Computed values

Crystal  Space group  System  experiment  Functional  Remark  Result
Cd1 Pb2 Se1 Te2  I4mm  under biaxial strain of +1% in the (001) plane  -  r2SCAN meta-GGA  doubtful  electronic DOS in a window of about ±0.2 eV centered on the Fermi energy 0.033 states/eV per atom
K1 Ni1 O4 Ti1  Pnma  -  -  r2SCAN meta-GGA  -  magnetic moment per atom 0.00 μ_B/atom
fcc copper  -  -  C44 75 GPa (from elastic measurements), Poisson's ratio 0.343 (rolled), longitudinal speed of sound 4560 m/s, transverse speed of sound 2320 m/s, or 2.32 km/s (A1 (fcc)), Debye temperature 315 K (fcc, 298 K)  rev-vdW-DF2  -  elastic stiffness c44 79.75 GPa; Hill-averaged Poisson ratio 0.343; longitudinal acoustic velocity (polycrystalline average) 4.967 km/s; polycrystalline transverse sound velocity 2.428 km/s; Debye temperature ΘD from the average sound velocity 355.3 K
LiRhO2  R-3m  on the lattice of LiCoO2  -  MACE-MPA-0 (machine-learned potential)  -  K0 239 GPa
ordered Ta₀.₂₅Nb₀.₇₅Sb  Pmm2  -  -  PET-MAD-S 1.6 (machine-learned potential)  -  modulus of rigidity (Hill average) 50.41 GPa; isotropic Young's modulus in the Voigt–Reuss–Hill (VRH) scheme 132.1 GPa
sodium lutetium sulfide  R-3m  ε_[1-100] = +4.5%, uniaxial  -  r2SCAN meta-GGA  -  computed direct band gap 3.607 eV
ordered GeS₀.₅Te₀.₅  Pm  shear strain of +3% between the [001] and [010] directions  -  DFT (PBEsol)  -  nearest-neighbor distance averaged over all atoms 2.551 angstrom; shortest S–neighbor distance in the first coordination shell 2.428 angstrom; longest S–neighbour distance in the first coordination sphere 2.562 angstrom
cubic zirconium dioxide  -  -  volume 10.99 Å³/atom (diffraction)  optB88-vdW  -  average volume per atom 11.2 Å3/atom
B1 Re3  Cmcm  under biaxial strain of -2.25% in the (001) plane  -  CHGNet 0.3.0 (machine-learned potential)  -  E_strain 7.776 meV/atom; average of the two in-plane principal stresses (tension taken as positive) -4.718 GPa
LiAl7  P-6m2  -  -  DFT (PBE)  -  electronic DOS in a window of about ±0.2 eV centered on the Fermi energy 0.377 states/eV per atom
Re1 S1 Te1  R3m  -  -  optB88-vdW  -  formation energy from the elements -0.05 eV per atom
silicon dioxide  I4₁/amd  -  -  non-SCC DFTB (tight binding)  -  energy relative to the C2221 phase 306.5 meV/atom
L12 Ni3Fe  Pm-3m  -  -  DFT-LDA  -  K0 269 GPa
Cr3 Cu2 Nb1 O8  P6₃mc  -  -  PBE+U  -  largest single-site spin moment (m_max) 2.990 μB
F1 N1 V1  Cmmm  -  -  r2SCAN meta-GGA  not the ground state  magnetic moment per atom 0.33 μ_B/atom
delafossite CuAlO2  R-3m  -2.4% biaxial strain in the (0001) plane  -  DFT (PBE)  -  computed E_gap 1.79 eV